Computed values

crystal & symmetry & system & method & remark & cell volume per atom [Å³ per atom] & experiment \\
\hline
ordered SnSSe$_{0.5}$Te$_{0.5}$ & Cm & - & r2SCAN+rVV10 & - & 26 & - \\
MnPd$_{8}$ & I4/mmm & (110) biaxial strain, ε = -0.5% & r2SCAN & - & 15 & - \\
tetrabromomethane & I-42m & under 3 GPa & SCAN+rVV10 & - & 24 & CBr4 (C2/c) at ambient pressure: volume = 31.88 Å³/atom (diffraction) \\
Pb$_{3}$SnCd$_{2}$Te$_{6}$ & P3m1 & - & PBEsol & - & 31 & - \\
TaCo2Al & Fm-3m & +0.5% biaxial strain in the (001) plane & PET-OMat-S (machine-learned potential) & - & 13 & - \\
ordered Mg$_{0.25}$Cd$_{0.75}$Te & I-42m & (110) biaxial strain, ε = +0.75% & HSE06 & - & 35 & - \\
VPt$_{4}$Si$_{5}$ & P3m1 & - & MACE-MPA-0 (machine-learned potential) & - & 16 & - \\
RuCuPtAl & F-43m & - & PBEsol & - & 14 & - \\
C$_{18}$H$_{4}$Br$_{4}$N$_{4}$S$_{4}$ & P-1 & under 2 GPa & PET-MAD-S 1.6+D3(BJ) (machine-learned potential) & - & 13 & - \\
C16H4F6P2Te2 & P-1 & - & HSE06+D3(BJ) & - & 13 & - \\
CoAgAl$_{2}$ & Fm-3m & under 7.5 GPa & EAM (force field) & - & 14 & - \\
Mg$_{3}$La$_{4}$Ag & P4/mmm & - & PET-MAD-S 1.6 (machine-learned potential) & - & 30 & - \\
ScIr$_{2}$Hf & Fm-3m & - & PET-OMat-S (machine-learned potential) & - & 17 & - \\
TaW$_{4}$MoAs$_{6}$ & P3m1 & +1.6% uniaxial deformation along [0001] & SevenNet-0 (machine-learned potential) & - & 18 & - \\
Ca$_{6}$Si$_{2}$NF & Fm-3m & - & WC & - & 21 & - \\
CsBi4Te6 & C2/m & - & PBEsol & - & 36 & volume = 36.49 Å³/atom (293 K, diffraction) \\
ordered NbHfS$_{3.5}$Te$_{0.5}$ & Pm & - & HSE06+D3(BJ) & - & 21 & - \\
MgZr$_{2}$N & C2/m & - & r2SCAN & - & 18 & - \\
Ti$_{2}$NbAl$_{5}$ & I4/mmm & - & TM & - & 16 & - \\
La2Cr2CSi2 & I4/mmm & at 4 GPa & HSE06 & - & 17 & - \\
Fe$_{6}$InGe & P4/mmm & - & r2SCAN & - & 13 & - \\
C$_{7}$H$_{13}$Cl$_{2}$N & P2$_{1}$2$_{1}$2$_{1}$ & under 0.5 GPa & rVV10 & doubtful: the cell isn't fully relaxed & 9 & C7H13Cl2N (P212121) at ambient pressure: volume = 9.96 Å³/atom (293 K, diffraction) \\
L12 TiPt3 & Pm-3m & -3% uniaxial strain along [110] & PBEsol & - & 15 & unstrained TiPt3 (Pm-3m): volume = 14.80 Å³/atom (diffraction) \\
Mn$_{3}$CoFe$_{6}$Ni$_{6}$ & I4mm & +3% uniaxial deformation along [001] & MEAM (force field) & - & 12 & - \\
titania & P6$_{3}$/mmc & - & PBEsol & - & 24 & TiO2 (P42/mnm): volume = 10.38 Å³/atom (diffraction) \\
manganese aluminum germanide & Pmmn & 90° spin spiral & PBEsol & - & 14 & MnAlGe (P4/nmm): volume = 15.15 Å³/atom (diffraction) \\
Rh$_{6}$PtCu & C2/m & - & HSE06 & - & 14 & - \\
NiCo6Ge & P-6m2 & - & PET-OMat-S (machine-learned potential) & - & 11 & - \\
Al4GeSb2Se & I-42m & - & PET-MAD-S 1.6 (machine-learned potential) & - & 26 & - \\
Sr$_{2}$TiO$_{3}$F$_{2}$ & P4/nmm & - & SevenNet-l3i5 (machine-learned potential) & - & 15 & - \\
TiCu$_{2}$Al & Fm-3m & - & SevenNet-0 (machine-learned potential) & - & 14 & volume = 13.66 Å³/atom (diffraction) \\
LaYAl$_{2}$O$_{6}$ & Imm2 & - & PBEsol & - & 11 & - \\